Computed values

Q: What does GGA-PBEsol give for SrAl2GeO6 (P4/mmm) (pressure: 2 GPa)?
A: The mean atomic volume is 10 Å³ per atom.

Task: estimate the GGA-PBEsol result for Pb3ZrTi2O9 (Cmmm).
Answer: mean atomic volume 13 Å³ per atom

As measured, YTaO4 (P2/c) has a volume of 12.21 Å³/atom (diffraction).
Task: estimate the r²SCAN result for yttrium tantalate (P-4m2).
Answer: mean atomic volume 11 Å³ per atom

In experiments on unstrained SiO2 (Fd-3m), the volume is 15.04 Å³/atom (diffraction).
Q: What does Vashishta (force field) give for high cristobalite (silicon dioxide) (uniaxially strained by +1.2% along [001])?
A: The mean atomic volume is 17 Å³ per atom.

Q: What does GFN1-xTB (tight binding) give for Pb4SSeTe2 (Pmm2) (ε_biax = +1.6% in the (001) plane)?
A: The mean atomic volume is 28 Å³ per atom.

Task: estimate the GGA-PBEsol result for ZrTiSiGe (Pmm2) (+3% uniaxial strain along [100]).
Answer: mean atomic volume 17 Å³ per atom

Task: estimate the SevenNet-l3i5 (machine-learned potential) result for Zn3PbSn2P6 (P-4m2).
Answer: mean atomic volume 24 Å³ per atom

Q: What does PET-OMAD-S (machine-learned potential) give for GaSb2P2As (P3m1) (remark: doubtful: it relaxed to a cell whose proportions differ from the given one's by over 8%)?
A: The mean atomic volume is 28 Å³ per atom.

Q: What does GGA-PBEsol give for Ge2SeSO6 (Pm)?
A: The mean atomic volume is 16 Å³ per atom.

In experiments on Ge (Fd-3m) at ambient pressure, the volume is 22.64 Å³/atom (298 K, diffraction).
Q: What does CHGNet 0.3.0 (machine-learned potential) give for 4H-germanium (P63/mmc) (pressure: 8 GPa)?
A: The mean atomic volume is 22 Å³ per atom.

Q: What does GGA-PBEsol give for Ti5S8 (C2/m) (ε_biax = +1.2% in the (001) plane)?
A: The mean atomic volume is 18 Å³ per atom.

Measurements on HgAs2O6 (P-31m) find a volume of 11.28 Å³/atom (293 K, diffraction).
Task: estimate the PET-OMat-S (machine-learned potential) result for HgAs2O6 (P-31m).
Answer: mean atomic volume 12 Å³ per atom

Q: What does r²SCAN give for Mn2SeSO8 (Amm2) (FM state)?
A: The mean atomic volume is 13 Å³ per atom.

Task: estimate the PET-MAD-S 1.6 (machine-learned potential) result for TiPtSi2 (P21/m) (+1.5% biaxial strain in the (001) plane) (remark: doubtful: it relaxed to a cell whose proportions differ from the given one's by over 8%).
Answer: mean atomic volume 16 Å³ per atom

Q: What does Tersoff (force field) give for Ge9Si5 (R3m) (ε_biax = -0.8% in the (0001) plane)?
A: The mean atomic volume is 21 Å³ per atom.

Q: What does SevenNet-0+D3(BJ) (machine-learned potential) give for CdZn5S6 (Amm2)?
A: The mean atomic volume is 22 Å³ per atom.

Q: What does PET-OMat-S (machine-learned potential) give for NiCo2Se4 (Fd-3m) (ε_biax = -2% in the (001) plane)?
A: The mean atomic volume is 17 Å³ per atom.

Task: estimate the GGA-PBE result for Ca2AlTaO6 (P4/mmm).
Answer: mean atomic volume 12 Å³ per atom

Task: estimate the PET-MAD-S 1.6+D3(BJ) (machine-learned potential) result for ZrHf2S4Se2 (P3m1) (ε_biax = +0.5% in the (0001) plane).
Answer: mean atomic volume 23 Å³ per atom

When CdSiO3 (P21/c) at ambient pressure is measured, the volume is 12.62 Å³/atom (293 K, diffraction).
Task: estimate the MACE-MPA-0 (machine-learned potential) result for CdSiO3 (R-3) (at 2 GPa).
Answer: mean atomic volume 11 Å³ per atom

Task: estimate the GGA-PBEsol result for SrCd2As2 (P-3m1) (uniaxially strained by +1% along [1-100]).
Answer: mean atomic volume 25 Å³ per atom

Q: What does GGA-PBE give for GeSiO4 (P2/c) (ε_biax = -1% in the (001) plane)?
A: The mean atomic volume is 9 Å³ per atom.

Q: What does GGA-PBE give for Zn2TiSnO6 (C2/m)?
A: The mean atomic volume is 13 Å³ per atom.

Task: estimate the PET-OMat-S (machine-learned potential) result for SrCaZrFeO6 (F-43m).
Answer: mean atomic volume 13 Å³ per atom

Q: What does GGA-PBEsol give for MgZnAsF (P-6m2)?
A: The mean atomic volume is 19 Å³ per atom.

Task: estimate the PBE+U result for CuAuClI (Pmm2).
Answer: mean atomic volume 28 Å³ per atom

Q: What does GGA-PBEsol give for ScInAl2N4 (Aem2)?
A: The mean atomic volume is 12 Å³ per atom.

Q: What does GGA-PBE give for Nb4Ni3Zn5 (P63/mmc)?
A: The mean atomic volume is 14 Å³ per atom.

Q: What does r²SCAN give for zinc-blende SnGe?
A: The mean atomic volume is 29 Å³ per atom.

In the lab, CsCu2Cl3 (Cmcm) shows a volume of 26.35 Å³/atom (diffraction).
Q: What does GGA-PBE give for CsCu2Cl3 (Cmcm)?
A: The mean atomic volume is 28 Å³ per atom.

Task: estimate the GGA-PBEsol result for CuBiO2 (P4mm) (at 2 GPa).
Answer: mean atomic volume 14 Å³ per atom

Q: What does PET-OMAD-S (machine-learned potential) give for MoNbN2 (R-3m) (remark: doubtful: it relaxed to a cell whose proportions differ from the given one's by over 8%)?
A: The mean atomic volume is 10 Å³ per atom.